r2SCAN+rVV10 gives BaCu$_{2}$S$_{4}$Si in #121 a volume of 20.4 Å³/atom.
r2SCANh gives K$_{2}$O$_{3}$Te in #147 a volume of 20.0 Å³/atom. Experiment gives it a volume of 20.11 Å³/atom (diffraction).